| compound | space group | system | measured | theory | remark | result |
|---|---|---|---|---|---|---|
| TaPt2SeS4Te | Cm | - | - | HSE06+D3(BJ) | doubtful: it includes the strain energy of another functional's geometry | E_f -0.56 eV/atom |
| TiMnO4 | P21/c | neutral Ti-on-Mn antisite, 36-atom cell, from the pure elements | - | GGA-PBEsol | - | formation energy -4.06 eV |
| ScHfRuCo | P4mm | zirconium dopant on a hafnium site (Zr_Hf), 1 of 8 replaced | - | r²SCAN | - | DOS within ~0.4 eV of EF 0.360 states/eV per atom; electron spin polarization in an energy window around EF 26.72 %; maximum local spin moment 1.162 Bohr magnetons |
| YInSe2 | R3m | (11-20) surface, 6.1 Å film | - | EV93 | - | calculated band gap Eg 1.56 eV |
| Ru6Co6Cu3Ni | Fmm2 | - | - | HSE | - | calculated band gap Eg 0.00 eV |
| LiAg3ZrSe4 | P-43m | - | - | DFT-LDA | doubtful: it includes the strain energy of another functional's geometry | E_f -0.63 eV/atom |
| Ta2Ru | Cmcm | neutral vacancy on the tantalum sublattice (V_Ta) (next to 4 Ru and 10 Ta), cell size N_atoms = 36 | - | BEEF-vdW | - | DOS within ~0.4 eV of EF 0.799 states/eV per atom |
| MnFe2Ge | F-43m | - | - | DFT-LDA | doubtful: it includes the strain energy of another functional's geometry | E_f -0.11 eV/atom |
| GdY2Ag3In3 | Amm2 | - | - | PET-OMat-S (machine-learned potential) | - | incompressibility 67 GPa |
| Mg3Y2Au4 | - | (10-10) thin film, approximately 8 Å thick, indexed in the ordered unit cell, with Ag on the outermost Au sites | - | GGA-PBEsol | doubtful | DOS within ~0.2 eV of EF 0.559 states/eV per atom |
| Ta8Pt | Fmmm | - | - | EAM (force field) | without LO-TO splitting | maximum zone-center phonon frequency (no LO-TO splitting) 150 cm⁻¹ |
| HfRuPdGa | I-4m2 | zirconium dopant on a hafnium site (Zr_Hf), 1 of 8 replaced | - | GGA-PBEsol | - | energy of substitution 0.08 eV |
| L10 CoPt | - | - | ordered moment 1.7 μB (for Co, on a powder) | GGA-PBEsol | - | DOS within ~0.4 eV of EF 1.158 states/eV per atom; electron spin polarization in an energy window around EF -55.23 %; maximum local spin moment 1.880 Bohr magnetons |
| Hf3Zr2S4Se6 | - | 2D sheet | - | DFT-LDA | - | conduction band minimum below the vacuum level 5.37 eV |
| TaRh2Al | - | (110) thin film, thickness of about 10 Å, with substitution of the outermost Al by Ga | - | HISS | - | DOS within ~0.2 eV of EF 0.500 states/eV per atom |
| zinc metasilicate ilmenite | - | rhodium dopant on a silicon site (Rh_Si), 1 of 8 replaced | - | r²SCAN | doubtful: the run may have ended in a false, metastable or unconverged electronic or spin state | calculated occupied-unoccupied gap 0.000 eV |
| Mg3Rh3Bi | R-3m | neutral vacancy on the bismuth sublattice (V_Bi), cell size N_atoms = 28 | - | r²SCAN | - | DOS within ~0.4 eV of EF 0.289 states/eV per atom |
| KIBr2 | R-3m | (11-20) surface plane, 7.9 Å slab | - | GGA-PBEsol | - | conduction band minimum below the vacuum level 3.84 eV |
| BaCuBiAs | P4/nmm | neutral arsenic-on-copper antisite (As_Cu), 32-atom supercell, elemental reference states | - | r²SCAN | - | formation energy 0.74 eV |
| Ta3Nb5P8 | Cm | germanium dopant on a phosphorus site (Ge_P) (site 4 of 8), 1 of 16 replaced | - | MACE-MPA-0 (machine-learned potential) | - | energy of substitution 1.55 eV |
| Mn2GeS4 | Fd-3m | neutral vacancy on the sulfur sublattice (V_S), cell size N_atoms = 28 | - | r²SCAN | - | DOS within ~0.4 eV of EF 0.242 states/eV per atom; electron spin polarization in an energy window around EF 58.44 %; total magnetic moment per cell 38.95 Bohr magnetons; maximum local spin moment 4.378 Bohr magnetons |
| Zr3RuFe2 | P4/mmm | (101) surface plane, 9.0 Å slab | - | HSE | - | DOS within ~0.2 eV of EF 0.419 states/eV per atom; electron spin polarization in an energy window around EF -2.57 %; maximum local spin moment 2.526 Bohr magnetons |
| AgCu8In3 | P3m1 | neutral vacancy on the copper sublattice (V_Cu) (site 2 of 4), cell size N_atoms = 36 | - | r²SCAN | - | mean outward displacement of first-shell atoms from the defect site -0.059 Å; maximum host-atom displacement 0.071 Å |
| monoclinic tin difluoride | - | germanium dopant on a tin site (Ge_Sn) (3-fold site), 12.5% Ge-doped | - | HSE | - | calculated largest eigenvalue gap in the neighborhood of the Fermi level 4.167 eV; calculated occupied-unoccupied gap 4.167 eV |
| MnRh2Ga | Fm-3m | (110) surface, 6.3 Å film | - | DFT-LDA | - | magnetic moment per atom 1.02 μB per atom |
| zinc pyroarsenate | P-1 | - | - | DFT-LDA | doubtful: it includes the strain energy of another functional's geometry | E_f -1.53 eV/atom |
| CoTeS | P3m1 | - | - | rMS-RPBEl | doubtful: it includes the strain energy of another functional's geometry | E_f -0.20 eV/atom |
| Ti2MnRh2CoAl2 | P-4m2 | nickel dopant on a cobalt site (Ni_Co), 1 of 4 replaced | - | GGA-PBEsol | - | energy of substitution -0.05 eV |
| Sr4Pd3Au5Sn2Ge6 | Fmm2 | - | - | GGA-PBEsol | - | E_f -0.61 eV/atom |
| molybdenum(IV) telluride | P-6m2 | 2D sheet, number of layers: 2 | MoTe2 (phase not stated): optical gap 1.1 eV (monolayer, approximate optical transition energy) | HISS | - | calculated band gap Eg 1.47 eV |
| SrCa2V2O8 | C2/m | - | - | GGA-PBEsol | doubtful: the cell and its end members may not have kept one structure | enthalpy of mixing ΔH_mix from the C2/m end members Ca3V2O8 and Sr3V2O8 -0.912 meV atom⁻¹ |
| Pt2Ni | I4/mmm | (100) surface plane, 8.1 Å slab | - | optB86b-vdW | - | DOS within ~0.2 eV of EF 1.805 states/eV per atom; electron spin polarization in an energy window around EF -34.04 %; maximum local spin moment 0.888 Bohr magnetons |